Formula & Symmetry & Case & Theory & Remark & Result & measured \\
\hline
α-quartz GeO2 & P3221 & - & SCAN & - & theoretical band gap 3.99 eV & band gap = 6.6 eV (hexagonal, quartz type) \\
1T-PtTe$_2$ & - & neutral tellurium antisite on the platinum site (Te$_\text{Pt}$), periodic cell with 27 atoms & r2SCAN meta-GGA & - & near-Fermi-level density of states (DOS, window half-width ≈ 0.4 eV) 0.378 states/eV per atom & - \\
B$_2$PSb (11-20) surface & P3m1 & film thickness 3.5 Å & DFT (PBEsol) & - & electron affinity (EA) 4.43 eV & - \\
Na3AgLi4S4 & P-43m & - & SevenNet-0 (machine-learned potential) & - & ΔH$_f$ -1.02 eV/atom & - \\
Al5P3Sb2 & R3m & (11-20) surface, 8.2 Å film & DFT (PBE) & - & electron affinity (EA) 4.23 eV & - \\
GeSi$_3$ (110) surface & Pmma & H-terminated 6.9 Å slab & DFT-LDA & - & theoretical band gap 1.81 eV & - \\
chalcopyrite AgGaSe2 & I-42d & (110) surface, 4.3 Å film & PET-MAD-S 1.6 (machine-learned potential) & - & surface energy 0.31 J m⁻² & - \\
SnGeSeTe & R3m & neutral tellurium vacancy (V$_\text{Te}$), periodic cell with 28 atoms & DFT (PBEsol) & - & average outward movement of the atoms coordinating the defect site 0.057 Å; largest displacement of a host atom 0.362 Å & - \\
SnNiCuAg (100) surface & Pmn2$_1$ & film thickness 6.7 Å & r2SCAN meta-GGA & doubtful & near-Fermi-level density of states (DOS, window half-width ≈ 0.2 eV) 0.577 states/eV per atom & - \\
2H epsilon-GaSe & - & free-standing 2D crystal, 3-layer slab & HSE06@PBE & - & valence band maximum below the vacuum level 5.67 eV & GaSe (P-6m2): ionisation energy = 5.4 eV (ultraviolet photoemission in ultrahigh vacuum) \\
beta-HGaO$_2$ & - & tin on the gallium site (Sn$_\text{Ga}$), site fraction 1/8 & SevenNet-l3i5 (machine-learned potential) & - & substitution energy 1.89 eV & - \\
vacancy-ordered double perovskite SnCs$_2$I$_6$ (111) surface & - & film thickness 20.9 Å & PBE+D3 & - & electron affinity (EA) 5.39 eV & - \\